With WC, we obtain for Zr2N2S (I4/mmm) (remark: without LO-TO splitting) a highest-frequency Γ mode without LO–TO splitting of 632 cm-1.
With r2SCAN, we obtain for CaIrGaZn (#160) a N(E) within ~0.2 eV of EF of 0.510 states/eV per atom, a mean magnitude of the group velocity on the Fermi surface of 4.998 10⁵ m/s, a direction-averaged Drude plasma frequency of 4.701 eV, an intraband plasma frequency ωp (E ∥ ab) of 5.601 eV, an intraband plasma frequency ωp (E ∥ c) of 1.885 eV and a direction-averaged ρλ of 14.73 10⁻¹⁶ Ω m².
With r2SCAN+D3(BJ)-ATM, we obtain for NiAs-type magnesium telluride a cell volume per atom of 26 Å³ per atom. When MgTe (P63mc) is measured, the volume is 32.42 Å³/atom (diffraction).
Calculations on ScGaAl₂N₄ (#25) with PBEsol yield a lowest zone-centre optic mode frequency (negative when imaginary) of 149.3 cm-1, a direction-averaged optical dielectric constant of 5.663 and a zero-frequency electronic refractive index (directional average) of 2.380.
With PET-OMAD-S (machine-learned potential), we obtain for Ti₂ZrC (#194) an E_form of -0.5 eV/atom.
With HSE06+D3(BJ), we obtain for SrBi2O4 (R-3m) a lowest zone-centre optic mode frequency (negative when imaginary) of 42.83 cm-1.
Calculations on NbNi (#123) (in the unit cell of NbPt) with r2SCAN yield a magnetic moment of 0.1 μB per atom.
With r2SCAN, we obtain for BaIn₂O₄ (#227) (remark: without LO-TO splitting) a highest-frequency Γ mode without LO–TO splitting of 598 cm-1.
With r2SCAN+rVV10, we obtain for InAuNiSn (#156) (+0.75% isotropic strain within the (112̄0) plane) a calculated band gap of 0.0 eV.
With BEEF-vdW, we obtain for Cs2SN2 (R-3m) an elastic stiffness constant C13 of 8.29 GPa, an elastic stiffness constant C33 of 23.98 GPa, an elastic stiffness constant C44 of 7.43 GPa, a Poisson's ratio (Voigt–Reuss–Hill average) of 0.271, a polycrystalline P-wave velocity of 2.607 km/s and a transverse sound velocity vt of the polycrystalline aggregate of 1.461 km/s.
Calculations on NbRuSi (#187) with rMS-RPBEl yield an E_form of -0.6 eV/atom.
With LDA, we obtain for Cu₂STe (#160) a N(E) within ~0.2 eV of EF of 0.742 states/eV per atom and a mean magnitude of the group velocity on the Fermi surface of 4.905 10⁵ m/s.
With HSE06, we obtain for Mg₃Zn₃S₂Se₂Te₂ (#5) a cell volume per atom of 25 Å³ per atom.
With PET-OMAD-S (machine-learned potential), we obtain for L12 TaRh₃ a cell volume per atom of 14 Å³ per atom. As measured, it has a volume of 14.38 Å³/atom (diffraction).
Calculations on PbSWO₆ (#143) with r2SCAN yield an elastic stiffness constant C33 of 46.45 GPa, an elastic stiffness constant C44 of 27.11 GPa, a Poisson's ratio (Voigt–Reuss–Hill average) of 0.279, a polycrystalline P-wave velocity of 3.506 km/s, a transverse sound velocity vt of the polycrystalline aggregate of 1.941 km/s and a ΘD (elastic) of 262.7 K.
Calculations on KBC (#187) with PBEsol yield a cell volume per atom of 11 Å³ per atom.
Calculations on SnHg₄S₂Te₃ (#8) with PBEsol yield a calculated band gap of 0.0 eV.
With r2SCAN, we obtain for NaLiZnSe₂ (#156) a calculated band gap of 1.7 eV.
Calculations on TiMo₃B₄ (#25) with PBEsol (remark: without LO-TO splitting) yield a highest-frequency Γ mode without LO–TO splitting of 700 cm-1.
With PET-OMat-S (machine-learned potential), we obtain for Al₃AsSb₂ (#44) an E_form of -0.2 eV/atom.
Calculations on CuGa₂AsS₂ (#119) (+2% axial strain in the [100] direction) with PET-MAD-S 1.6+D3(BJ) (machine-learned potential) yield a lowest zone-centre optic mode frequency (negative when imaginary) of 71.12 cm-1.
With r2SCAN, we obtain for molybdenum(III) oxide (#167) (+0.5% axial strain in the [112̄0] direction) (remark: without LO-TO splitting) a highest-frequency Γ mode without LO–TO splitting of 719 cm-1.
With r2SCAN, we obtain for ZrCu2Ga (Fm-3m) a unit-cell parameter a of 6.180 Å, a ρ_calc of 8.105 g cm⁻³, a ⟨dNN⟩ of 2.676 Å, a minimum first-shell distance around Zr of 2.676 Å and a longest center-to-vertex distance in the Zr coordination polyhedron of 2.676 Å.
With PET-OMat-S (machine-learned potential), we obtain for NbCr2C2N (Amm2) a cell volume per atom of 9 Å³ per atom.
With rVV10, we obtain for tin(II) bromide (#12) (+0.75% axial strain in the [100] direction) a strain energy Es of 0.043 meV atom⁻¹ and a σ (uniaxial, tension positive) of 0.060 GPa.
With PBEsol, we obtain for YIr2B2C (I4/mmm) a calculated band gap of 0.0 eV.
With r2SCAN, we obtain for ScRhCuAl (#216) a cell volume per atom of 15 Å³ per atom.
Calculations on titanium dioxide (#33) (in the unit cell of GeO₂) with HSE06 yield a lowest zone-centre optic mode frequency (negative when imaginary) of 66.68 cm-1.
Calculations on Ga₄AlSb₄As (#44) with HSE06 (remark: doubtful: it includes the strain energy of another functional's geometry) yield an E_form of -0.3 eV/atom.
Calculations on Au₂H₂SeS (#8) with r2SCAN+D3(BJ) (remark: doubtful: it relaxed to a cell whose proportions differ from the given one's by over 8%) yield a cell volume per atom of 19 Å³ per atom.
Calculations on Cu2GaScS4 (I-42m) with PBEsol yield a cell volume per atom of 19 Å³ per atom.
Calculations on LiHf4InC2 (P-6m2) with PBEsol yield a cell volume per atom of 18 Å³ per atom.